Calculated properties

* SnReSe4 (#187): PBE+D3(BJ) DOS within ~0.2 eV of EF 0.529 states/eV per atom, orientationally averaged unscreened plasma frequency 2.242 eV, bare in-plane plasma frequency ωp,ab 2.592 eV, unscreened plasma frequency along c 1.282 eV, product of resistivity and electron mean free path, averaged over directions 28.92 10⁻¹⁶ Ω m², (ρλ)_ab 21.38 10⁻¹⁶ Ω m²
* B2 MgAg (#221): PET-OMat-S (machine-learned potential) volume 18.5 Å^3/atom [lab value: volume = 18.00 Å³/atom (diffraction)]
* GaCdSe2Br (#10): PBEsol ΔEf -0.42 eV atom⁻¹
* In7P6As (#44), -1% axial strain in the [001] direction: PBE longest P bond length in the first coordination shell 2.584 Å, average lateral strain 0.349 %
* CdHg2SeTe2 (P3m1): PBE G_VRH 13.13 GPa, aggregate Young's modulus Y (VRH) 35.21 GPa, C11 58.63 GPa, C12 28.60 GPa, C13 23.85 GPa, C33 62.46 GPa
* RuSrO3 (#140): LDA ΔEf -2.21 eV atom⁻¹
* 1T-SnSe2 (P-3m1), +2.4% biaxial strain in the (0001) plane: PET-OMAD-S+D3(BJ) (machine-learned potential) (remark: doubtful: it relaxed to a cell whose proportions differ from the given one's by over 8%) strain-induced change in total energy 6.532 meV/atom, mean in-plane stress σ∥ (positive = tensile) 1.766 GPa
* CoNi (R-3m): PBEsol volume 10.4 Å^3/atom
* Nb2S3Se (#156): GFN1-xTB (tight binding) DOS within ~0.4 eV of EF 1.021 states/eV per atom, E − E(P-6m2 order, 15% unlike pairs) 16.37 meV/atom
* Ti2SrBaO6 (#6): PBE (remark: doubtful) directional harmonic mean hole mass ⟨1/mh*⟩⁻¹ 1.181 m_e
* CdSc2Te4 (I-4), -4.5% uniaxial strain along [001]: PBE electron effective mass 0.55 m_e
* W3NbS7Se (P3m1): LDA (remark: doubtful: it includes the strain energy of another functional's geometry) ΔEf -1.17 eV atom⁻¹
* NbTi3 (#38): rev-vdW-DF2 (remark: doubtful: it relaxed to a cell whose proportions differ from the given one's by over 8%) ΔEf 0.04 eV atom⁻¹
* SnZrSrPbO6 (#216): SevenNet-0 (machine-learned potential) (remark: without LO-TO splitting) highest Γ-point phonon frequency 780 cm⁻¹
* FePb2 (P42/mnm): PBE (remark: doubtful) volume 24.9 Å^3/atom
* ScBi2FeO6 (R3), +0.75% biaxial strain in the (0001) plane: PET-OMat-S (machine-learned potential) (remark: not the ground state; without LO-TO splitting) highest Γ-point phonon frequency 623 cm⁻¹